Simulation summary

According to DFT-PBEsol, ordered SrHf0.5Zr0.5O3 (Pmm2) has a mean atomic volume of 14.0 Å³ per atom.
According to TPSS, Mo2Ti2CN3 (R3m) (remark: doubtful: it includes the strain energy of another functional's geometry) has a formation enthalpy of -0.89 eV/atom.
According to DFT-r2SCAN, KFeZr2O6 (Amm2) (remark: not the ground state) has a highest spin moment of any atom of 3.667 μ_B.
According to MACE-MPA-0+D3(BJ) (machine-learned potential), Zn3Sn5O8 (P4mm) has a formation enthalpy of -1.36 eV/atom.
At the TPSS level, CrSeO4 (C2/c) (in the PdSeO4 lattice) shows a net spin moment of 0.67 Bohr magnetons per atom.
At the DFT-HSE06 level, a free-standing 2D crystal of ordered Sn0.5Ge0.5SSe (remark: doubtful) shows a CBM depth below vacuum of 5.61 eV.
At the HSE06@PBE level, LaYAl2O6 (R32) (+0.8% (0001) biaxial strain) shows a calculated smallest valence-to-conduction band gap at the same k-point of 6.751 eV.
According to DFT-r2SCAN, GaAl5P3As3 (P3m1) (+2% biaxial strain in (0001), no Poisson relaxation) has a CBM effective mass of 0.18 m0.
At the PET-OMAD-S+D3(BJ) (machine-learned potential) level, ordered Cs0.5Rb0.5BaCl3 (P4/mmm) shows a formation enthalpy of -2.32 eV/atom.
According to DFT-PBEsol, Al2NP (P3m1) has a lowest Γ-point phonon frequency excluding acoustic modes (imaginary reported as negative) of 144.5 cm^-1.
At the DFT-PBE level, Mo3TlN (Pm-3m) shows a mass density of 11.35 g cm⁻³, a mean distance to the closest neighbouring atom of 2.273 Å, an a of 4.199 Å and an average Mo-site bond length (2 nearest neighbors) of 2.099 Å.
At the CHGNet 0.3.0 (machine-learned potential) level, HfTi2Ta3N6 (Pmm2) (-1.5% strain applied along the [001] axis) shows an E(ε) − E(0) of 0.696 meV/atom and an axial stress under uniaxial loading (tensile positive) of -1.378 GPa.
According to HSE06@PBE, a sheet of MgP2SnS6 (-0.8% biaxial strain in its plane) has a calculated energy band gap of 2.59 eV.
According to DFT-PBE, Ti2VS2Se4 (P3m1) (remark: doubtful: it includes the strain energy of another functional's geometry) has a formation enthalpy of -1.05 eV/atom.
At the DFT-PBEsol level, Ce3TaO6Cl3 (P63/m) shows a mean atomic volume of 14.9 Å³ per atom. Experiment gives it a volume of 15.49 Å³/atom (diffraction).
At the DFT (LDA) level, Na2KTe3 (P-62m) shows a calculated energy band gap of 0.00 eV.